Compound & Symmetry & System & Theory & Remark & Volume [Å³ per atom] & expt. \\
\hline
GaBP2 & P-4m2 & -3% biaxial strain in the (001) plane & r2SCAN & - & 15.0 & - \\
SbAgSn2Al2 & P-6m2 & at 6 GPa & PBE+D3 & - & 20.8 & - \\
ordered CdS$_{0.6}$Se$_{0.4}$ & Cm & - & PBE & - & 27.4 & - \\
rutile ZnF2 & P42/mnm & +1.6% biaxial strain in the (001) plane & PET-OMAD-S (machine-learned potential) & - & 11.8 & unstrained ZnF2 (P42/mnm): volume 11.56 Å³/atom (293 K, diffraction) \\
GeTiO4 & P-3m1 & +0.75% uniaxial strain along [11-20] & MACE-MPA-0 (machine-learned potential) & - & 23.1 & - \\
GeSiO4 & F-43m & - & PBE & - & 19.2 & - \\
InGa7Te3Se5 & P3m1 & - & PBE+D3(BJ) & - & 27.2 & - \\
ordered CaHf$_{0.5}$Zr$_{0.5}$S$_3$ & R3 & at 4 GPa & PET-OMAD-S (machine-learned potential) & - & 21.8 & - \\
ordered Mg$_{0.25}$Zn$_{0.75}$O & R3m & biaxial ε$_∥$ = -1.5%, (10$\bar{1}$0) plane & rigid-ion Morse (force field) & - & 11.6 & - \\
Li$_4$AgF$_5$ & R$\bar{3}$m & biaxial ε$_∥$ = +3%, (0001) plane & PBE & - & 10.0 & - \\
Co$_2$PdNi$_3$ & P3m1 & biaxial ε$_∥$ = -3%, (0001) plane & PET-OMat-S (machine-learned potential) & - & 11.2 & - \\
TiVSi$_2$ & Cmmm & at 12 GPa & PET-MAD-S 1.6 (machine-learned potential) & - & 12.6 & - \\
rock-salt VC & Fm-3m & at 3 GPa & PET-OMAD-S (machine-learned potential) & - & 8.6 & VC (Fm-3m) at ambient pressure: volume 9.14 Å³/atom (diffraction) \\
RbAuO$_2$ & Cmcm & - & PBE & - & 23.4 & volume 20.89 Å³/atom (diffraction) \\
ordered Sn$_{0.125}$Si$_{0.875}$ & P2$_1$/m & -0.8% [001] uniaxial strain & GFN1-xTB (tight binding) & - & 22.8 & - \\
Sn2GeSiO8 & C2 & - & MACE-MPA-0+D3(BJ) (machine-learned potential) & - & 16.2 & - \\
ordered Na$_{0.5}$Li$_{0.5}$YS$_2$ & P$\bar{1}$ & ordered P$\bar{1}$ structure & r2SCAN & - & 21.4 & - \\
CoAgZn$_2$ & P4/mmm & biaxial ε$_∥$ = -0.5%, (001) plane & PW91 & - & 13.8 & - \\
LiPdAl$_2$ & Fm$\bar{3}$m & at 5 GPa & PBEsol & - & 13.4 & LiPdAl2 (Fm-3m) at ambient pressure: volume 13.81 Å³/atom (diffraction) \\
NiAs-type IrSn & - & +3% [1$\bar{1}$00] uniaxial strain & PBE & - & 20.1 & unstrained IrSn (P63/mmc): volume 19.05 Å³/atom (diffraction) \\
silicon carbide & P3m1 & - & PET-OMAD-S (machine-learned potential) & - & 10.6 & SiC (R3m): volume 10.33 Å³/atom (diffraction) \\
chalcopyrite copper gallium diselenide & - & at 3 GPa & PBE & - & 21.6 & CuGaSe2 (I-42d) at ambient pressure: volume 21.76 Å³/atom (293 K, diffraction) \\
ordered LiGa$_{0.5}$Al$_{0.5}$O$_2$ & C2/m & biaxial ε$_∥$ = +1%, (001) plane & PBE+D3 & - & 8.6 & - \\
In$_2$CuSn & P3m1 & - & PET-OMat-S (machine-learned potential) & doubtful: it relaxed to a cell whose proportions differ from the given one's by over 8% & 23.7 & - \\
Ta3Nb3C2N4 & Cm & at 2.5 GPa & PET-MAD-S 1.6 (machine-learned potential) & - & 10.7 & - \\
Ag2CuAl & P3m1 & at 2.5 GPa & MACE-MPA-0 (machine-learned potential) & - & 15.5 & - \\
tin dioxide & P4$_2$/nmc & - & CHGNet 0.3.0 (machine-learned potential) & - & 11.9 & SnO2 (P42/mnm): volume 11.92 Å³/atom (diffraction) \\
MgBi & P$\bar{6}$m2 & - & PET-OMAD-S (machine-learned potential) & - & 26.7 & - \\
Al$_3$P$_2$As & P3m1 & - & r2SCAN+D3(BJ)-ATM & - & 21.1 & - \\
Pb2ZrNbO6 & P4mm & - & SevenNet-l3i5 (machine-learned potential) & - & 14.6 & - \\
MgZn$_2$N$_2$ & P$\bar{3}$m1 & - & PBE & - & 11.3 & - \\
Ru5Ni & P-6m2 & - & TPSS & - & 13.1 & - \\